Calculated properties

compound & space group & case & theory & remark & result & experimental value \\
\hline
aluminum nitride (AlN) & - & - & LAK & - & K_0 208 GPa & bulk modulus 207.9 GPa (wurtzite) \\
orthorhombic strontium plumbate & - & - & LAK & - & calculated minimum direct energy gap 1.02 eV & band gap 1.76 eV (optical) \\
cubic potassium iodide (KI) & Fm-3m, no. 225 & - & rev-vdW-DF2 & - & c33 33.3 GPa; c44 3.7 GPa; c66 3.7 GPa & C44 3.7 GPa (cubic, single crystal, 298 K) \\
rhombohedral K3B6O10Br & R3m, no. 160 & - & optB86b-vdW & - & cell volume per atom 13.1 Å³ per atom & volume 13.12 Å³/atom (296 K, diffraction) \\
rhombohedral platinum telluride PtTe & R-3m, no. 166 & - & r²SCANh & - & cell volume per atom 23.3 Å³ per atom & volume 22.65 Å³/atom (diffraction) \\
matlockite-type strontium fluorochloride & - & - & vdW-DF-cx & - & K_0 54 GPa & bulk modulus 61 GPa \\
monoclinic Ba2V2Te2O11 & P2_1/m, no. 11 & on the r2SCAN structure & an optimally tuned hybrid with spin-orbit coupling & - & calculated bandgap energy 5.44 eV & - \\
cadmium germanium phosphide chalcopyrite & - & on the r2SCAN structure & r²SCAN0 & - & calculated bandgap energy 2.52 eV & band gap 1.8 eV \\
CsCl-type cesium iodide & - & on the r2SCAN+rVV10 structure & G0W0 from PBE & - & calculated minimum direct energy gap 6.09 eV & band gap 6.2 eV \\
hexagonal Ce3Ga3Ge2O10S3 & P-62c, no. 190 & - & BEEF-vdW & - & magnetic moment per atom 0.14 μ_B/atom & - \\
rock-salt RbBr & Fm-3m & on the r2SCAN+rVV10 structure & r²SCAN+rVV10 with independent particles and G0W0's gap, at 589 nm & - & refractive index (RI) 1.54; linear birefringence 0.000 & refractive index 1.5539 (cubic) \\
rhombohedral Na2SrGeS4 & R3c, no. 161 & - & r2SCAN meta-GGA & - & lattice constant a 23.673 angstrom; lattice parameter c 6.948 angstrom & a = 23.543, c = 6.946 Å (296 K, diffraction) \\
cubic LaIn3 intermetallic & Pm-3m, no. 221 & - & r²SCAN+D4 & - & enthalpy of formation -0.59 eV/atom & formation enthalpy -49.94 kcal/mol (AuCu3 type, 298 K, DTA) \\
rutile magnesium fluoride & P4_2/mnm, no. 136 & - & AM05 & - & G_iso 50.3 GPa; isotropic Young's modulus 128 GPa; effective isotropic Poisson ratio 0.271; c11 128 GPa; c12 80.7 GPa; c13 58.5 GPa & shear modulus 54.7 GPa (298 K, ultrasonic pulse superposition), Young's modulus 138.5 GPa (tetragonal), Poisson's ratio 0.26 (rutile, single crystal), C11 140.2 GPa (sellaite, single crystal), C12 89.5 GPa (sellaite, single crystal), C13 61.5 GPa (tetragonal, single crystal, 298 K) \\
orthorhombic ZnSO4·7H2O & P2_12_12_1, no. 19 & - & optB88-vdW & - & cell volume per atom 8.8 Å³ per atom & - \\
tetragonal BaCuSeF & P4/nmm, no. 129 & - & r²SCAN-L & - & enthalpy of formation -2.16 eV/atom & - \\
monoclinic bismuth cadmium sulfide Bi2CdS4 & C2/m, no. 12 & - & GGA-PBE & - & lattice constant a 13.307 angstrom; cell parameter along the b axis 4.029 angstrom; lattice parameter c 14.954 angstrom; interaxial angle β 116.06 deg & a = 13.12, b = 3.986, c = 14.623 Å (single crystal, 296.2 K, single-crystal X-ray diffraction, on the paper's own axes) \\
zinc-blende AlP & F-43m & - & GGA-PBE & - & ν_TO(Γ) 427 cm^-1 & zone-centre TO phonon 54.5 meV (zincblende) \\
ε-iron monosilicide & - & - & BEEF-vdW & - & enthalpy of formation -0.44 eV/atom & formation enthalpy -80.6 kJ/mol (298 K) \\
wolframite-type iron tungstate & - & - & HSE06+D3 & D3 may have made this false & lattice constant a 4.704 angstrom; cell parameter along the b axis 5.679 angstrom; lattice parameter c 4.926 angstrom; interaxial angle β 89.64 deg & a = 4.742, b = 5.722, c = 4.971 Å (synchrotron powder XRD, on the paper's own axes) \\
Heusler alloy Ru2TiGe & - & - & r²SCAN+D3 & - & lattice constant a 6.012 angstrom & a = 6.034 Å (polycrystal, 300 K, powder X-ray diffraction) \\
Sr3Ga3TaSi2O14 & P321 & - & BLYP & - & ε_inf 3.37 & - \\
cubic PtCu3 intermetallic & Pm-3m, no. 221 & - & AM05 & - & enthalpy of formation -0.13 eV/atom & formation enthalpy -43.19 kJ/mol (powder, direct synthesis calorimetry) \\
cubic cadmium sulfide & F-43m, no. 216 & - & r²SCAN+rVV10 & - & longitudinal sound velocity 4.20 km s⁻¹; S-wave velocity V_S 1.83 km s⁻¹; Debye temperature (Θ_D) 207 K & CdS (hexagonal, P63mc): Debye temperature 215 K; CdS (hexagonal, point group 6mm, P63mc): longitudinal speed of sound 4500 m/s (single crystal, extensional mode); CdS (wurtzite, P63mc): transverse speed of sound 1.84 km/s \\
scheelite-type calcium molybdate & - & - & revPBE & - & ε_inf 3.73 & - \\
cubic cerium dialuminide (CeAl2) & Fd-3m, no. 227 & - & rVV10 & - & magnetic moment per atom 0.30 μ_B/atom & - \\
Na3MoO4Cl & P4/nmm & - & GGA-PBEsol & - & cell volume per atom 16.5 Å³ per atom & volume 16.66 Å³/atom (296 K, diffraction) \\
rutile zinc fluoride & - & - & HSEsol & - & calculated minimum direct energy gap 6.08 eV & band gap 7.0 eV \\
orthorhombic antimony selenide & - & - & r²SCAN+D3 & - & calculated minimum direct energy gap 1.16 eV & smallest direct gap 1.22 eV \\
wolframite-type manganese molybdate & - & - & revPBE & - & enthalpy of formation -1.72 eV/atom & MnMoO4 (C2/m): formation enthalpy -284.8 kcal/mol (298 K, solution calorimetry) \\
tetragonal Zn3P2S8 & P-4n2, no. 118 & - & vdW-DF2 & - & enthalpy of formation -0.51 eV/atom & - \\
cubic sodium molybdate & - & - & rVV10 & - & lattice constant a 9.120 angstrom & a = 9.108 Å (spinel, 298 K) \\